Computed values

V<sub>2</sub>WCr [Immm, #71] was studied in Eliashberg theory (on r²SCAN's linear response, with PBEsol's spin-orbit correction), where its product λ⟨ω²⟩ of EPC constant and mean square phonon frequency equals 363 meV² and its logarithmic average phonon frequency ω<sub>log</sub> in r2SCAN, including any spin-orbit correction equals 20.8 meV. Within HSE06 with spin-orbit coupling where it matters, over all directions, PtSnSe [P213] is found to have an average electron effective mass of 1.38 mₑ. Within r²SCAN, Ba<sub>4</sub>Hf<sub>3</sub>O<sub>10</sub> [I4/mmm, #139] is found to have an aa component of the lattice thermal conductivity tensor at room temperature (BTE with r2SCAN force constants) of 5.36 W m-1 K-1, a BTE-calculated b-direction phonon thermal conductivity κ<sub>ph</sub> at room temperature in r2SCAN of 5.36 W m-1 K-1, a lattice contribution to the c-axis thermal conductivity at room temperature from Boltzmann transport theory at the r2SCAN level of 2.83 W m-1 K-1, a phonon mean-free-path at a normalised accumulated thermal conductivity of 0.5 at room temperature (Peierls–Boltzmann equation, r²SCAN) of 13.0 nm, a directionally averaged lattice thermal conductivity κ<sub>l</sub> at room temperature for a monoisotopic composition (Peierls–Boltzmann equation, r2SCAN) of 4.52 W m-1 K-1 and a r2SCAN BTE 4ph share of heat-carrying phonon scattering at room temperature of 13.9 %. SiNCl [Pca21] was studied in HSE06, where its calculated bandgap energy equals 6.94 eV. Within r²SCAN+rVV10, SiS<sub>2</sub> [P2<sub>1</sub>/c, #14] is found to have a G-modulus of 11 GPa and a modulus of elasticity of 28 GPa. Within r²SCAN+rVV10, Gd3InO6 [Ia-3] is found to have an E<sub>f</sub> of -3.27 eV atom⁻¹. ordered Mg<sub>0.25</sub>Cd<sub>0.5</sub>Zn<sub>0.25</sub>Te [I-4, #82] was studied in HSE06, where its calculated E<sub>g</sub>^dir equals 2.06 eV. SrZn2Al4 [Cmmm] was studied in r²SCAN+rVV10, where its total magnetic moment per atom equals 0.00 μB/atom. Within r²SCAN+rVV10, SrGa<sub>4</sub>Se<sub>7</sub> [Pc, #7] (temperature: 300) is found to have a lattice thermal conductivity along the most conductive direction at room temperature (BTE, r2SCAN) of 0.86 W m-1 K-1, a directionally averaged lattice thermal conductivity κ<sub>l</sub> at room temperature for a monoisotopic composition (Peierls–Boltzmann equation, r2SCAN) of 0.64 W m-1 K-1, a r2SCAN BTE 4ph share of heat-carrying phonon scattering at room temperature of 12.9 %, a phonon mean-free-path at a normalised accumulated thermal conductivity of 0.5 at room temperature (Peierls–Boltzmann equation, r²SCAN) of 14.3 nm, an aa component of the lattice thermal conductivity tensor at room temperature (BTE with r2SCAN force constants) of 0.84 W m-1 K-1 and a BTE-calculated b-direction phonon thermal conductivity κ<sub>ph</sub> at room temperature in r2SCAN of 0.52 W m-1 K-1. Within Boltzmann equation in r²SCAN, with Ba's mass set to 87.6, BaSr<sub>2</sub>Ti<sub>2</sub>O<sub>7</sub> [I4/mmm, #139] (temperature: 300, mass of: Ba, mass: 87.6) is found to have an average frequency-normalised phonon broadening at room temperature from Boltzmann transport in r2SCAN with a modified mass for one element of 13.76 %. Within an optimally tuned hybrid (PBE-based), SiSe [Cmc2<sub>1</sub>, #36] is found to have an optimally tuned short-range exact-exchange fraction of 34.3 % and a Wannier function spread (tuning orbital) of 2.21 Å². M-LiTa<sub>3</sub>O<sub>8</sub> was studied in r²SCANh, of the electrons alone, at long wavelengths, where its Δn equals 0.111 and its index of refraction (n) equals 2.120. A (210)-oriented surface of Ba<sub>3</sub>In [Pnma, #62] was studied in r²SCAN, where its surface energy σ equals 0.42 J m⁻². Within HSE06+D3, ZnInAsS [R3m, #160] is found to have a total magnetic moment per atom of 0.00 μB/atom. Within r²SCAN+rVV10, a (101)-oriented surface of Nb<sub>3</sub>B<sub>3</sub>C [Cmcm, #63] is found to have an electron work function of 4.14 eV. Within r²SCAN, from the Fermi surface, NaMo6Se8 [R-3] is found to have a mean intraband plasma frequency of 1.35 eV. Within HSE06, ordered Mg<sub>0.5</sub>Zn<sub>0.5</sub>O [Pmc2<sub>1</sub>, #26] is found to have a calculated E<sub>g</sub>^dir of 3.86 eV. Experimentally, Mg0.5Zn0.5O (alloy, P63mc) has a band gap of 4.5 eV (film). Within r²SCAN, Sr<sub>3</sub>GaGe<sub>3</sub> [Imm2, #44] is found to have a theoretical density of 4.79 g/cm³, a formation energy ΔE<sub>cp</sub> relative to the most competing phases of 20 meV atom⁻¹, an atomisation energy per atom of 3.50 eV atom⁻¹ and a DOS at the Fermi level of 0.38 per eV per atom. zinc-blende MgS was studied in r²SCAN, where its aa component of the lattice thermal conductivity tensor at room temperature (BTE with r2SCAN force constants) equals 43.36 W m-1 K-1, its BTE-calculated b-direction phonon thermal conductivity κ<sub>ph</sub> at room temperature in r2SCAN equals 43.36 W m-1 K-1, its lattice contribution to the c-axis thermal conductivity at room temperature from Boltzmann transport theory at the r2SCAN level equals 43.36 W m-1 K-1, its phonon mean-free-path at a normalised accumulated thermal conductivity of 0.5 at room temperature (Peierls–Boltzmann equation, r²SCAN) equals 65.9 nm, its directionally averaged lattice thermal conductivity κ<sub>l</sub> at room temperature for a monoisotopic composition (Peierls–Boltzmann equation, r2SCAN) equals 46.04 W m-1 K-1 and its r2SCAN BTE 4ph share of heat-carrying phonon scattering at room temperature equals 11.6 %. Within r²SCAN, K3OI [Pm-3m] is found to have a G-modulus of 15 GPa and a modulus of elasticity of 36 GPa. Within PBEsol, with HSE06's band energies, CaIn2P2 [P63/mmc] is found to have a μ(m*<sub>DOS</sub>/m<sub>0</sub>)^(3/2) for electrons of 150 cm²/(V s), a hole weighted mobility μ<sub>w</sub> (mobility × DOS mass^(3/2)) of 79 cm²/(V s), a μ<sub>h</sub> ⊥ c (tetragonal, trigonal or hexagonal) of 130 cm²/(V s), an electron mobility along the c axis of a tetragonal, trigonal or hexagonal crystal of 400 cm²/(V s) and an ambipolar carrier mobility of 340 cm²/(V s). Sr<sub>4</sub>Nb<sub>2</sub>O<sub>9</sub> [P2<sub>1</sub>/c, #14] was studied in HSE06, where its ε(0) equals 38.3. Within Boltzmann equation in r²SCAN, Ca<sub>2</sub>Ti<sub>3</sub>O<sub>8</sub> [C2/m, #12] is found to have a wave-like tunneling fraction of the lattice thermal conductivity at room temperature from the Boltzmann transport equation with r2SCAN of 26.00 %, a lattice thermal conductivity anisotropy ratio κ<sub>max</sub>/κ<sub>min</sub> at room temperature (BTE, r2SCAN) of 1.20, a smallest eigenvalue of the κ<sub>L</sub> tensor at room temperature (r2SCAN-BTE) of 2.77 W m-1 K-1, a mean ratio of phonon line width to phonon frequency at room temperature (DFT-BTE, r2SCAN) of 7.10 % and an isotropic average of the lattice thermal conductivity at room temperature at the r2SCAN level of 3.06 W m-1 K-1. Within r²SCAN, a (001)-oriented surface of Cr<sub>3</sub>Rh<sub>7</sub> [C2/m, #12] is found to have a surface energy σ of 2.54 J m⁻².